Computed values

According to HSE12, Al3GaO4 (space group P1) (+2.4% uniaxial strain along [001]) has a theoretical min. direct gap of 3.961 eV. According to DFT (LDA), In$_3$Ga$_2$AlAs$_6$ (space group P-4m2) has a volume per atom of 24.7 Å³ per atom. According to HISS+SOC, Ga$_4$PBiSb$_2$ (space group Pmm2) has a volume per atom of 26.6 Å³ per atom. At the GFN1-xTB (tight binding) level, ordered Sn$_{0.0625}$Ge$_{0.75}$Si$_{0.1875}$ (space group P3m1) (-3% biaxial strain parallel to (0001)) shows a strain energy of 19.79 meV atom⁻¹ and a mean in-plane stress σ$_∥$ (positive = tensile) of -4.387 GPa. According to rVV10, ZrSn3Te7Se (space group Pm) has a density of states within about 0.4 eV of the Fermi energy of 0.665 states/eV per atom, a VRH shear modulus G of 8.72 GPa, an isotropic Young's modulus in the Voigt–Reuss–Hill (VRH) scheme of 24.09 GPa, a highest phonon frequency at q = 0 for the cell used in the calculation of 220.6 cm-1, a formation energy referenced to the P2/m phases of ZrSn$_3$Se$_8$ and ZrSn$_3$Te$_8$ of -7.821 meV atom⁻¹ and an isotropic Poisson ratio (VRH) of 0.381. At the PET-MAD-S 1.6 (machine-learned potential) level, ordered Ga$_{0.5}$Al$_{0.5}$Sb (space group I-42d) shows a bulk elastic modulus of 50 GPa. According to DFT-r2SCAN, InGa$_2$AlSb$_2$As$_2$ (space group Cm) (-1% axial strain in the [001] direction) has a volume per atom of 27.1 Å³ per atom. According to DFT-r2SCAN, VRuCoSi3 (space group R3m) (+1% biaxial strain in the (0001) plane) has a density of states within about 0.2 eV of the Fermi energy of 0.673 states/eV per atom, a strain energy of 2.998 meV atom⁻¹ and a mean in-plane stress σ$_∥$ (positive = tensile) of 3.126 GPa. At the evGW0@PBEsol level, Li$_2$SrS$_2$ (space group P-3m1) (at the lattice parameters of Li$_2$SrSe$_2$) shows a theoretical min. direct gap of 4.922 eV. At the vdW-DF3-opt1 level, TiAuZn$_2$ (space group P4/mmm) shows a ΔH$_f$ of -0.25 eV atom⁻¹. According to SevenNet-l3i5 (machine-learned potential), Ni$_5$GeAs (space group P4/mmm) (remark: without LO-TO splitting) has an ω$_{max}$(Γ) of 276 cm-1. At the SevenNet-l3i5 (machine-learned potential) level, TaFe$_3$Ni$_2$ (space group Fmm2) (remark: doubtful: it relaxed to a cell whose proportions differ from the given one's by over 8%) shows a ΔH$_f$ of -0.05 eV atom⁻¹. At the DFT-HSE06 level, Ca$_2$AuPd (space group Fm-3m) shows a density of states within about 0.2 eV of the Fermi energy of 0.338 states/eV per atom. At the DFT-HSE06 level, LuCuSi (space group P63mc) (+2% biaxial strain in the (0001) plane) shows a theoretical energy gap of 0.00 eV. At the SCAN+rVV10 level, LaTi2AlC (space group P4/mmm) shows a ΔH$_f$ of -0.18 eV atom⁻¹. According to SCAN+rVV10, VInSbF$_6$ (space group P3) (+2% biaxial strain parallel to (0001)) has a maximum site-projected spin moment of 2.656 Bohr magnetons. According to PET-OMat-S (machine-learned potential), Ni$_6$SnPb (space group Cmmm) has a bulk elastic modulus of 151 GPa. At the DFT (LDA) level, ordered Zr$_{0.5}$Ti$_{0.5}$Se$_2$ (space group P2/m) (+3% biaxial strain parallel to (100)) (remark: doubtful: the average over energy may be far from the value at the Fermi level itself, and can even change the other way) shows a density of states within about 0.2 eV of the Fermi energy of 0.278 states/eV per atom. According to MACE-MPA-0 (machine-learned potential), FeGa$_2$S$_4$ (space group P-42m) (remark: not the ground state) has a volume per atom of 21.5 Å³ per atom. When FeGa2S4 (P-3m1) is measured, the volume is 19.91 Å³/atom (diffraction). At the DFT-r2SCAN level, ScZnAlO$_4$ (space group R3m) (-2.4% axial strain in the [0001] direction) shows a mean transverse strain ε$_{trans}$ of 0.787 %. At the DFT-HSE06 level, WPtCu (space group I4mm) shows a ΔH$_f$ of -0.02 eV atom⁻¹. At the DFT-r2SCAN level, CoPtCu$_{10}$ (space group C2/m) (remark: without LO-TO splitting) shows an ω$_{max}$(Γ) of 259 cm-1. According to DFT-PBEsol, CdHgZn$_4$S$_2$Te$_4$ (space group C222) has a CBM effective mass of 0.06 m_0. At the DFT-PBEsol level, AgCuIn2SeS3 (space group P1) shows a ΔH$_f$ of -0.45 eV atom⁻¹. According to HISS, Rh$_2$In$_3$ (space group P-3m1) has a volume per atom of 18.8 Å³ per atom. According to CHGNet 0.3.0+D3(BJ) (machine-learned potential), SrAl$_4$O$_7$ (space group C2/c) (-1% biaxial strain parallel to (001)) has a strain energy of 1.461 meV atom⁻¹ and a mean in-plane stress σ$_∥$ (positive = tensile) of -1.800 GPa. According to HSE06+D3(BJ), MoOBr$_2$Cl$_2$ (space group P1) has a volume per atom of 24.2 Å³ per atom. According to MGGAC, Rb$_2$LuBiS$_4$ (space group P2/m) (P = 4 GPa) has a theoretical energy gap of 2.77 eV. At the WC level, ScGa$_3$Al$_2$ (space group P-3m1) (at the lattice parameters of YGa$_3$Al$_2$) shows a density of states within about 0.2 eV of the Fermi energy of 0.241 states/eV per atom. According to DFT-r2SCAN, Cs$_2$SF$_4$Cl$_2$ (space group I4/m) has a mean high-frequency relative permittivity of 2.434, a long-wavelength refractive index n$_∞$ averaged over polarisation directions of 1.560 and a birefringence Δn (n$_e$ − n$_o$) of 0.209. According to rVV10, In$_3$GaSe$_3$S (space group Cm) (remark: without LO-TO splitting) has an ω$_{max}$(Γ) of 263 cm-1. At the HISS level, SrCa$_2$Zn$_2$ (space group Cmmm) shows a minimum optical phonon frequency ω$_{min}$ at the Γ point (imaginary modes negative) of 68.52 cm-1.